DFT results

With DFT (PBE), we obtain for a (100)-cut slab of YScN2 (thickness ≈ 8 Å, indexed as {110} in the underlying cubic cell) a unit cell dimension a of 3.356 angstrom, a b-axis lattice constant of 9.409 angstrom, an average nearest-neighbour interatomic distance of 2.197 angstrom and a thickness excluding van der Waals radii of 6.649 angstrom.

With DFT (PBEsol), we obtain for the Sb_Si defect (next to 3 Si and 1 Sn) in ordered Sn0.25Si0.75 (R3m, rhombohedral) (on 1 of 21 sublattice sites) a unit cell dimension a of 4.070 angstrom, a c-axis lattice parameter of 19.89 angstrom, a mean dopant-site bond length (CN = 4) of 2.713 angstrom and a relative change in volume per atom of 1.961 %.

With PBE+D3(BJ), we obtain for the Br_S defect in ordered GaSe0.75S0.25 (P3m1, trigonal) (on 1 of 4 sublattice sites) a unit cell dimension a of 3.773 angstrom, a c-axis lattice parameter of 15.70 angstrom, a mean dopant-site bond length (CN = 3) of 2.712 angstrom and a relative change in volume per atom of 1.718 %.

With DFT (PBEsol), we obtain for LaNi4Al (P-6m2) a unit cell dimension a of 5.118 angstrom, a c-axis lattice parameter of 3.825 angstrom, a mass density of 7.669 g/cm^3, an average nearest-neighbour interatomic distance of 2.499 angstrom and a mean separation ⟨d⟩ between aluminum and its 6 closest neighbors of 2.432 angstrom.

Calculations on W2Mo (I4/mmm) with DFT (PBEsol) yield a unit cell dimension a of 3.147 angstrom, a c-axis lattice parameter of 9.444 angstrom, a mass density of 16.46 g/cm^3, an average nearest-neighbour interatomic distance of 2.725 angstrom and a minimum interatomic distance of 2.725 angstrom.

With r2SCAN meta-GGA, we obtain for In3NPAs (P3m1, trigonal) a unit cell dimension a of 4.004 angstrom, a c-axis lattice parameter of 9.941 angstrom, a mass density of 5.586 g/cm^3, an average nearest-neighbour interatomic distance of 2.385 angstrom and a minimum interatomic distance of 2.173 angstrom.

Calculations on Zn substituting for Ga (next to 4 S) in AgGaSeS (P-4) (1 in 8) with DFT (PBEsol) yield a unit cell dimension a of 5.769 angstrom, a c-axis lattice parameter of 10.81 angstrom, a mean dopant-site bond length (CN = 4) of 2.316 angstrom and a relative change in volume per atom of -0.205 %.

With DFT (PBEsol), we obtain for Sb substituting for Te (3-fold site) in SnGe2SeTe2 (P3m1) (1 in 8) a unit cell dimension a of 4.158 angstrom, a c-axis lattice parameter of 10.46 angstrom, a mean dopant-site bond length (CN = 3) of 2.766 angstrom and a relative change in volume per atom of -1.461 %.

Calculations on Fe2Ni (I4/mmm, tetragonal) with DFT (PBE) yield a unit cell dimension a of 2.482 angstrom, a c-axis lattice parameter of 11.11 angstrom, a mass density of 8.263 g/cm^3, an average nearest-neighbour interatomic distance of 2.482 angstrom and a minimum interatomic distance of 2.482 angstrom.

With DFT (PBEsol), we obtain for Ti substituting for Ga in CuAu-I ordered InGaAs2 (P-4m2) (1 in 8) a unit cell dimension a of 4.171 angstrom, a c-axis lattice parameter of 5.878 angstrom, a mean dopant-site bond length (CN = 4) of 2.500 angstrom and a relative change in volume per atom of 0.317 %.

Calculations on BaMg2Pb2 (P4/nmm) with DFT (PBEsol) yield a unit cell dimension a of 4.934 angstrom, a c-axis lattice parameter of 12.22 angstrom, a mass density of 6.699 g/cm^3, an average nearest-neighbour interatomic distance of 3.065 angstrom and a minimum interatomic distance of 2.817 angstrom. Measurements on it find a = 5, c = 12.11 Å (diffraction) and a density of 6.5 g/cm³ (CaBe2Ge2 type, measured density).

With DFT (PBEsol), we obtain for the F_O defect (4-fold site) in BaPbZr2O6 (Pmm2, orthorhombic) (8.33% F substitution) a unit cell dimension a of 4.185 angstrom, a b-axis lattice constant of 8.376 angstrom, a c-axis lattice parameter of 4.226 angstrom, a mean dopant-site bond length (CN = 2) of 2.230 angstrom and a relative change in volume per atom of 1.386 %.